Simulation summary

hexagonal Al1 Si1 Th1 in P-6m2 by r²SCAN → G 52 GPa, Young's modulus E 133 GPa
monoclinic silver(III) fluoride (AgF3) in C2/c by HSE06 → calculated lowest direct bandgap 2.21 eV, crystal density 4.33 g cm⁻³
monoclinic Cd2 Co2 In3 Sc4 in P2/m by r²SCAN → formation enthalpy -0.36 eV per atom
rhombohedral platinum(IV) oxide (PtO2) in R-3m, compare: structure by PBEsol → Eg (PBEsol) 1.44 eV [observed: PtO2 (P-3m1): band gap 1.8 eV (nanostructure, quoted from Jin et al.)]
cubic Cr1 Cs2 F6 in Fm-3m by r2SCAN+U → calculated bandgap 1.23 eV
tetragonal Cl4 Cs2 F2 Os1 in I4/mmm by r2SCAN+rVV10 → crystal density 4.31 g cm⁻³, energy relative to competing phases 5 meV per atom, atomisation energy per atom 3.80 eV per atom
orthorhombic F3 O4 Ti3 in Pmmm by r2SCAN+rVV10 → site magnetic moment (max.) 0.28 μ_B, Js 0.08 T, Fermi-level spin polarization magnitude 83 %, magnetic energy difference ΔE = E_other − EFM (lowest-energy other order) 26 meV per magnetic atom
trigonal Sb1 Ti1 V1 in P-3m1 by PBE → formation enthalpy -0.19 eV per atom
cubic Ni1 Ta7 in Pm-3 by PBE → formation enthalpy 0.00 eV per atom
triclinic Br6 Hf2 Te1 in P-1, no spin by r2SCAN+rVV10 → calculated lowest direct bandgap 2.00 eV
SrN2 in I4/mmm by HSE06 → calculated lowest direct bandgap 1.67 eV, crystal density 4.13 g cm⁻³, energy relative to competing phases -121 meV per atom
hexagonal Fe1 Ga2 Zr6 in P-62m by r²SCAN → site magnetic moment (max.) 1.38 μ_B, Js 0.00 T, Fermi-level spin polarization magnitude 0.0 %, magnetic energy difference ΔE = E_other − EFM (lowest-energy other order) -11 meV per magnetic atom
monoclinic Lu3 O6 Rh1 in P21/c by r2SCAN+rVV10 → formation enthalpy -3.11 eV per atom
cubic Br1 Cl3 In1 K3 in Pm-3m by r²SCAN → formation enthalpy -1.84 eV per atom
CaB2C2 in P4/mbm by r²SCAN → formation enthalpy -0.41 eV per atom
rhombohedral Ga3 Mo1 O6 in R-3 by r2SCAN+U → crystal density 6.52 g cm⁻³, energy relative to competing phases 19 meV per atom
triclinic Br4 Na1 Nb1 O1 in P1 by rev-vdW-DF2 → formation enthalpy -1.47 eV per atom
monoclinic Al1 Mn2 Na1 O6 in C2/m by r2SCAN+rVV10 → crystal density 3.70 g cm⁻³, energy relative to competing phases 11 meV per atom, atomisation energy per atom 5.30 eV per atom
tetragonal Mn3 Na2 P3 Rb1 in P4/nmm by r²SCAN → site magnetic moment (max.) 3.81 μ_B, Js 0.00 T, magnetic energy difference ΔE = E_other − EFM (lowest-energy other order) -514 meV per magnetic atom
tetragonal Li1 Na2 P1 S4 in P-42m by HSE06 → net magnetization 0.00 Bohr magnetons per atom
Ni2CrO5 in I41/amd by a study of an altermagnet's splitting in HSE06 (with r2SCAN+U's k-mesh correction) → average altermagnetic splitting ⟨ΔE⟩ from HSE06 0.066 eV
monoclinic Mo1 Ni3 O6 in C2 by r2SCAN+U → crystal density 5.54 g cm⁻³
monoclinic Cl8 Si1 Ta1 in C2/m by r2SCAN+rVV10 → crystal density 3.03 g cm⁻³, energy relative to competing phases 14 meV per atom, atomisation energy per atom 3.92 eV per atom
CuPS3 in C2221 by r2SCANh → calculated bandgap 2.26 eV [observed: CuPS3 (P42/mnm): band gap 2.2 eV (298 K, UV-vis diffuse reflectance)]
tetragonal Ga1 Mn1 Y1 in P4/nmm by r²SCAN → crystal density 5.69 g cm⁻³, atomisation energy per atom 3.91 eV per atom, density of states at the Fermi energy 0.461 per eV per atom
orthorhombic As1 Na1 in P212121 by HSEsol → calculated bandgap 1.14 eV
Li2CoNi3Ge2 in P-4m2 by r²SCAN → crystal density 7.39 g cm⁻³, atomisation energy per atom 3.99 eV per atom, density of states at the Fermi energy 0.42 per eV per atom
monoclinic Hg1 I4 K2 in P21 by r2SCAN+rVV10 → formation enthalpy -1.11 eV per atom [observed: Hg1 I4 K2 (phase not stated): formation enthalpy -775 kJ/mol]
orthorhombic Na4 Pd1 S1 Se2 in Immm by optB86b-vdW → net magnetization 0.00 Bohr magnetons per atom
hexagonal B1 Re3 Si2 Ti3 in P-62m by r²SCAN → net magnetization 0.00 Bohr magnetons per atom
Co2P in Pnma by r²SCAN → cell volume per atom 10.6 Å^3/atom [observed: volume 10.92 Å³/atom (diffraction)]
Sr2Ni2O5 in Ima2 by r²SCAN (remark: the magnetic order is undecided) → net magnetization 0.17 Bohr magnetons per atom